Task: estimate the GAM result for AgInO8SSe (Cm, #8).
Answer: computed band gap 1.96 eV

Q: What does PBEsol give for a ClO2SbSr(010) slab (P21/m, #11) (6.2 Å slab)?
A: The computed band gap is 3.36 eV.

Task: estimate the LDA result for an ordered Ga0.4Al0.6Sb(100) slab (I-4m2, #119) (4.3 Å slab).
Answer: computed band gap 1.25 eV

Task: estimate the optB88-vdW result for a two-dimensional crystal of ordered PtS0.75Se1.25 (Cm, #8) (2-layer slab).
Answer: computed band gap 0.68 eV

Q: What does LDA give for Cu3Ni3Sb2 (Fmmm, #69)?
A: The computed band gap is 0.00 eV.

Task: estimate the PBEsol result for BaBi2MgO5 (Immm, #71).
Answer: computed band gap 1.50 eV

Task: estimate the r²SCAN result for C2MoNTi2 (Imm2, #44).
Answer: computed band gap 0.00 eV

Task: estimate the HSE06 result for the (100) surface of Ti8Ta (I4/mmm) (8.7 Å film).
Answer: computed band gap 0.00 eV

Q: What does HSE06 give for the (100) surface of Au8InSn2 (C2/m) (14.7 Å film)?
A: The computed band gap is 0.00 eV.

Task: estimate the DD-RSH-CAM result for AsNa6O12Rb3Sb2 (I222, #23).
Answer: computed band gap 7.00 eV

Q: What does HSE06 give for a MoPdV2(110) slab (P4/mmm, #123) (4.3 Å slab)?
A: The computed band gap is 0.00 eV.

Experiment gives bulk ZrW2O8 (P213) a band gap of 4.0 eV (powder).
Q: What does r2SCAN+D3(BJ) give for a two-dimensional crystal of zirconium tungstate (P-3m1, #164) (2-layer slab)?
A: The computed band gap is 4.05 eV.

Q: What does HSE06 give for CoCuNi4 (P4/mmm, #123)?
A: The computed band gap is 0.00 eV.

Task: estimate the HSE06 result for a Br4Cl2Rb2Te(101) slab (I4/m, #87) (18.3 Å slab).
Answer: computed band gap 3.02 eV

Q: What does HSE06 give for a Fe2Sb3(10-11) slab (R-3c, #167) (10.4 Å slab)?
A: The computed band gap is 0.00 eV.

Task: estimate the r2SCAN+SOC result for an AsP5Y6(010) slab (C2/m, #12) (6.0 Å slab).
Answer: computed band gap 0.00 eV

Task: estimate the HSE06 result for As2Te2TiZr (Imm2, #44).
Answer: computed band gap 0.00 eV

Q: What does HSE06 give for a (001) film of SrNi4P2 (about 9 Å thick (on the ordered crystal's own axes), with Ba for the outermost Sr)?
A: The computed band gap is 0.00 eV.

Experiment gives Cd2Se3Zn (alloy, P63mc) a band gap of 1.99 eV (295 K, photoluminescence).
Task: estimate the HSE06 result for Cd2Se3Zn (P31m, #157).
Answer: computed band gap 1.73 eV

Task: estimate the HISS result for an AgAu2CuSn2(110) slab (Cmme, #67) (5.3 Å slab).
Answer: computed band gap 0.00 eV

In experiments on bulk AsRhS (phase not stated), the band gap is 1.2 eV.
Q: What does HSE06 give for an AsRhS(010) slab (Pca21, #29) (5.8 Å slab)?
A: The computed band gap is 0.88 eV.

Q: What does HSE06 give for a CN2NbTa2(11-20) slab (P3m1, #156) (7.4 Å slab)?
A: The computed band gap is 0.00 eV.

Q: What does MS0 give for MgPt3O8 (R-3m)?
A: The computed band gap is 0.00 eV.

Q: What does PBEsol give for As2SbSe6 (C2/c, #15)?
A: The computed band gap is 0.00 eV.